First-principles data

| compound | space group | case | theory | remark | result | experiment |
|---|---|---|---|---|---|---|
| NbIrSi | Pnma | - | BLYP | - | calculated band gap 0.00 eV | - |
| NpSn3 | P4/mmm | +1.5% biaxial strain in the (100) plane | HISS | - | density of states within about 0.4 eV of the Fermi level 0.394 states/eV per atom; largest spin moment on one atom 3.875 μB | unstrained NpSn3 (Pm-3m): ordered moment 0.28 μB (for Np) |
| Cs6TaNbSe8 | P-43m | - | r2SCAN meta-GGA | - | electron effective mass 0.97 electron masses | - |
| Ga3AlP2As2 | Fmm2 | - | GGA-PBEsol | - | volume 21.4 Å³ per atom | - |
| NbCrP | P-62m | - | RPA@r2SCAN | - | formation energy -0.77 eV per atom | - |
| C4H8Cl2N8Zn | P21/c | - | DD-RSH-CAM | - | calculated smallest direct gap 8.017 eV | - |
| Zr4C2AsSe | P-6m2 | - | GGA-PBEsol | - | formation energy -1.20 eV per atom | - |
| C15 ZrCo2 | - | +0.5% biaxial strain in the (001) plane | r2SCAN meta-GGA | - | lowest optical phonon at the zone centre (negative if imaginary) 112.8 cm⁻¹ | - |
| scheelite neodymium niobate | - | - | PET-OMat-S (machine-learned potential) | - | volume 13.9 Å³ per atom | volume 13.63 Å³/atom (diffraction) |
| Mn3P4 | Immm | - | GGA-PBEsol | - | lattice constant a 2.728 Å; lattice constant b 3.621 Å; lattice constant c 17.54 Å; density 5.532 g/cm³; mean distance to the nearest neighbour 2.362 Å | - |
| MgZr3C2 | P63/mmc | - | PET-OMat-S (machine-learned potential) | without LO-TO splitting | highest zone-center phonon 567 cm⁻¹ | - |
| SrNbF6 | Fm-3m | -1.2% uniaxial strain along [110] | r2SCAN meta-GGA | - | volume 21.2 Å³ per atom | - |
| Sr2TiBiO6 | R-3 | - | OFR2 | - | density of states within about 0.2 eV of the Fermi level 0.235 states/eV per atom | - |
| silica (SiO2) | P1 | +1% uniaxial strain along [100] | HSE06 hybrid DFT | - | volume 17.2 Å³ per atom | unstrained SiO2 (P1): volume 14.74 Å³/atom (diffraction) |
| Ta2MoOs | Fm-3m | +3% biaxial strain in the (111) plane | HSE06 hybrid DFT | - | calculated band gap 0.00 eV | - |
| gallium(III) sulfide (Ga2S3) | Cm | +0.8% uniaxial strain along [001] | GGA-PBEsol | - | electron effective mass 0.30 electron masses | - |
| La2Rh4FeBi3 | P-4m2 | - | MACE-MPA-0 (machine-learned potential) | not the ground state | shear modulus (Hill average) 19.65 GPa; Young's modulus (Hill average) 55.22 GPa; elastic constant C11 122.2 GPa; elastic constant C12 68.86 GPa; elastic constant C13 94.65 GPa; elastic constant C33 120.9 GPa | - |
| BaPdZn3 | Pm-3m | - | OFR2 | - | volume 22.8 Å³ per atom | - |
| Ag7Cu | Fm-3m | on the lattice of Pt7Cu | GGA-PBEsol | - | density of states within about 0.2 eV of the Fermi level 0.270 states/eV per atom | - |
| GaBPAs | Pmm2 | - | r2SCAN meta-GGA | - | volume 16.8 Å³ per atom | - |
| RhNi3Cu4 | I4/mmm | at 20 GPa | HSE06 hybrid DFT | - | magnetic moment 0.27 μB per atom | - |
| NiAgPd2Au2 | P3m1 | - | GGA-PBEsol | doubtful | spin polarisation near the Fermi level -47.84 % | - |
| Cu7Pb | Fm-3m | - | vdW-DF2 | - | formation energy 0.26 eV per atom | - |
| Pb2SnHf3O9 | Cmmm | - | r2SCAN meta-GGA | - | density 9.634 g/cm³; mean distance to the nearest neighbour 2.208 Å; lattice constant a 5.821 Å; lattice constant b 17.46 Å; lattice constant c 4.113 Å; mean distance from the Hf site to its 6 nearest neighbours 2.058 Å | - |